Calculated properties

24R-SiC / r2SCAN shifted to the HSE06 gap / refractive index at long wavelengths 2.50 / electronic permittivity 6.23 / refractive index at 589 nm 2.57 / birefringence at long wavelengths 0.026 / birefringence at 589 nm 0.033 / Abbe number 31 [measured: SiC (24-layer polytype, R3m): size of the birefringence = 0.0369 (doped, at 584 nm, interference fringes in a prism); SiC (hexagonal, P63mc): refractive index = 2.68 (single crystal, at 495.9 nm, 298 K); SiC (phase not stated): electronic permittivity = 6.7 (table mostly at 300 K)]
Ti5Bi2 (space group C2/m) / DFT-r2SCAN / log moment slope with log volume 4.94 / hydrostatic bulk modulus 106 GPa
C14H12B2O4 (space group P21/c) / r2SCAN+SOC / valence spin splitting 0.00 meV / valence spin splitting coefficient α 0.00 eV Å / conduction spin splitting 0.00 meV / conduction spin splitting coefficient α 0.00 eV Å
Na2InMoF8 (space group Cmmm) / r2SCAN+U / energy of formation -2.9 eV per atom
Tl3La2US6 (space group C2/m) / DFT-HSE06 / theoretical least direct gap 1.54 eV
C11H13ClF3N3O4S3 (space group Cc) / r2SCAN+rVV10 / mean Bader basin volume (F) 15.7 Å³
ScPt2 (space group C2/m) / DFT-r2SCAN (remark: metallic, and in good metals electrons carry most of the heat) / bulk over shear modulus 2.44 / longitudinal sound speed 4.41 km/s / transverse sound speed 2.27 km/s / mean sound speed 2.54 km/s / Debye temperature 298 K / minimum lattice thermal conductivity 0.77 W/(m K)
MoZn3 (space group Cmmm) / DFT-r2SCAN / plasma frequency 3.21 eV / rms Fermi velocity 5.79 ×10⁵ m/s / resistivity times mean free path 30.1 ×10⁻¹⁶ Ω m² / lowest plasma frequency 2.68 eV / highest plasma frequency 3.75 eV / resistivity times mean free path along best axis 22.7 ×10⁻¹⁶ Ω m²
Ni12AgSb3 (space group P4/mmm) / DFT-r2SCAN / magnetisation 0.078 T / spin polarisation at Fermi level -33 %
Ni5Zn2Ge (space group I4/mmm) / DFT-r2SCAN / elastic constant (C11) 266 GPa / elastic constant (C12) 125 GPa / elastic constant (C13) 171 GPa / elastic constant (C33) 229 GPa / elastic constant (C44) 113 GPa / elastic constant (C66) 85.3 GPa
BaNiSn2 (space group R-3m) / DFT-r2SCAN / elastic constant (C11) 109 GPa / elastic constant (C12) 35.0 GPa / elastic constant (C13) 37.3 GPa / elastic constant (C33) 75.0 GPa / elastic constant (C44) 37.7 GPa / elastic constant (C14) 18.1 GPa
Mn3As2 (space group Cmc21) / DFT-HSE06 / theoretical band gap 0.0 eV
Ba2AlTiTe5 (space group Cmc21) / r2SCAN+rVV10 shifted to the HSE06 gap / refractive index at 589 nm (along a) 2.81 / refractive index at 589 nm (along b) 2.99 / refractive index at 589 nm (along c) 2.88
RhZn3Ga (space group P213) / DFT-r2SCAN / absorption of a small sphere in water (400 to 700 nm) 12 μm²/μm³ / absorption of a small sphere in water (700 to 1350 nm) 4.4 μm²/μm³
Sr2CoIrO6 (space group P-1) / r2SCAN+U / electron mass (at 17° from [101]) 2.4 m_e / electron mass (at 30° from the normal to the ac plane) 2.8 m_e / electron mass (at 2° from [11−1]) 6.9 m_e
Y2FeIr3 (space group R-3m) / DFT-r2SCAN / nearest neighbours (Fe–Ir) 2.57 Å / nearest neighbours (Y–Ir) 2.96 Å